First-principles data

PBEsol predicts that the (110) surface plane of CuAl₇ (No. 47) (film thickness 11.4 Å) has a work function φ of 4.1 eV. PBEsol predicts that the neutral Al vacancy (VAl) (3-fold site) in Al₂Se₃ (dialuminum triselenide) (No. 146) (30-atom cell, Al-rich growth conditions) (remark: doubtful: the cell, or its vacuum, may be too small for this result) has a formation energy E_f of 2.0 eV. PBE gives the (110) surface plane of full-Heusler FeCo₂Ge (film thickness 4.0 Å) a work function φ of 4.4 eV. PBEsol predicts that the (100) surface plane of Ti₂SiGe (No. 12) (film thickness 6.5 Å) has a surface energy γ of 1.2 J/m². PBE predicts that the (010) surface plane of Ga₂AlNP₂ (No. 8) (film thickness 5.5 Å) has a surface energy γ of 0.9 J/m². PBE predicts that the neutral Pd vacancy (VPd) in δ-Pd₂Al₃ (30-atom cell, Al-rich growth conditions) has a formation energy E_f of 0.7 eV. PBEsol+D3 gives a sheet of Cd₂I₃Cl (No. 166) (3 layers thick) an ionization potential (IP) of 6.3 eV. PBEsol gives the (010) surface plane of In₄AlP₃As₂ (No. 8) (film thickness 4.2 Å) a surface energy γ of 0.6 J/m². PBE gives neutral antisite Ge on the Se sublattice (GeSe) in a sheet of GeSb₂SeTe₃ (28 atoms/cell) a distance between the outermost atomic planes of 10.77 Å, a mean outward relaxation of the nearest neighbours around the defect of -0.088 Å and a largest host-atom relaxation distance of 0.114 Å. PBE predicts that MgZnO₂ (No. 160) has an a-axis lattice constant of 3.268 Å, a unit-cell parameter c of 15.89 Å, a density ρ of 4.125 g/cc, a mean nearest-neighbour (NN) spacing of 1.990 Å and a closest atom–atom distance of 1.984 Å. MS2 gives Ti₂VC₃ (No. 71) a near-Fermi-level density of states (DOS, window half-width ≈ 0.4 eV) of 0.298 states/eV per atom. r2SCAN predicts that the neutral Mg vacancy (VMg) (site 1 of 2) in CaMg₃H₈ (No. 71) (24 atoms/cell) has a mean outward relaxation of the nearest neighbours around the defect of 0.397 Å and a largest host-atom relaxation distance of 0.880 Å. When GaAl2N3 (alloy, P63mc) is measured, the band gap is 4.87 eV (film, optical transmittance and reflectance). PBE0 gives the neutral H interstitial (Hᵢ) in GaAl₂N₃ (No. 8) (24 atoms/cell) (remark: doubtful: the moment doesn't fit the electron count, so bands are partly filled on this k-mesh) a theoretical widest DOS gap near the Fermi level E_F of 2.959 eV, a theoretical E_LUMO − E_HOMO of 0.000 eV, a net spin magnetic moment per cell of 0.750 μB and a largest atomic spin magnetic moment of 0.212 μB. PET-OMAD-S (machine-learned potential) predicts that Ga₄PSb₃ (No. 38) has a volume of 26 A^3/atom. r2SCAN predicts that the (100) surface plane of Ga₃PSb₂ (No. 44) (film thickness 8.3 Å) has a surface energy γ of 0.6 J/m². AM05 gives the (0001) surface plane of ScZn₃ (No. 194) (film thickness 8.8 Å) (remark: doubtful) a near-Fermi-level density of states (DOS, window half-width ≈ 0.2 eV) of 0.552 states/eV per atom. PBEsol gives Hf on the vanadium site (Hf_V) in a sheet of VS₂ (vanadium(IV) sulfide) (1 out of 12) a near-Fermi-level density of states (DOS, window half-width ≈ 0.4 eV) of 0.549 states/eV per atom, a DOS spin polarization near E_F of 0.30 % and a largest atomic spin magnetic moment of 0.439 μB. PBEsol predicts that Se substituting for Sb in Ga3PAsSb (P3m1) (1 in 4) (remark: doubtful) has a substitution energy of -0.5 eV. optB88-vdW predicts that the (11-20) surface of hexagonal WSi2 (P6222) (3.1 Å film) (remark: doubtful: it includes the strain energy of another functional's geometry) has a surface energy γ of 2.0 J/m². r2SCAN+rVV10 gives the (001) surface plane of diamond-cubic germanium (No. 227) (d_slab = 5.7 Å, hydrogen termination) an ionization potential (IP) of 5.3 eV. PBEsol gives the neutral Li interstitial (Liᵢ) in perovskite potassium trifluoromagnesate (No. 221) (40 atoms/cell) a theoretical widest DOS gap near the Fermi level E_F of 7.032 eV and a theoretical E_LUMO − E_HOMO of 0.000 eV. When bulk GeO2 (rutile, P42/mnm) is measured, the band gap is 4.68 eV (10 K, optical absorption). HSE06@PBE predicts that the (001) surface plane of rutile germanium(IV) oxide (No. 136) (film thickness 7.2 Å) has a theoretical energy gap of 2.3 eV. PBEsol gives neutral antisite P on the N sublattice (PN) (site 1 of 3) in TaNb₃PN₃ (No. 6) (32 atoms/cell) (remark: doubtful: the average over energy may be far from the value at the Fermi level itself, and can even change the other way) a near-Fermi-level density of states (DOS, window half-width ≈ 0.4 eV) of 0.155 states/eV per atom. optB88-vdW gives FeCo₂ (No. 164) a magnetization M of 1.9 μB per atom. r2SCAN gives neutral antisite Sb on the Ga sublattice (SbGa) (site 4 of 4) in InGa₄AlSb₆ (No. 156) (36 atoms/cell) (remark: doubtful) a net spin magnetic moment per cell of 0.438 μB and a largest atomic spin magnetic moment of 0.046 μB. LDA gives Ge₂Sb₂Se₃S₂ (No. 8) a formation enthalpy of -0.2 eV atom⁻¹. HSE06@PBE gives orthorhombic CaHfO3 (Pnma) a theoretical energy gap of 6.5 eV. r2SCAN predicts that the (112̄0) surface plane of K₂PtC₂ (No. 164) (film thickness 5.2 Å) has an ionization potential (IP) of 1.2 eV. PBE predicts that a neutral Be vacancy in antifluorite Be2B (Fm-3m) (48-atom cell) has a near-Fermi-level density of states (DOS, window half-width ≈ 0.4 eV) of 0.255 states/eV per atom. HSE06 predicts that substitutional N (NC) in a sheet of C (carbon) (1 out of 32) has a largest atomic spin magnetic moment of 0.170 μB. LDA predicts that Zr on the Ti site (ZrTi) in HfTiO₄ (hafnium titanate) (No. 113) (1 out of 4) has an a-axis lattice constant of 4.701 Å, a unit-cell parameter c of 6.186 Å, a mean dopant–neighbour distance over the 6 closest atoms of 2.069 Å and a change in average atomic volume of 2.734 %. LDA predicts that Ca₃Sr (No. 221) (remark: doubtful) has a mean Fermi velocity ⟨v_F⟩ of 2.644 10⁵ m/s.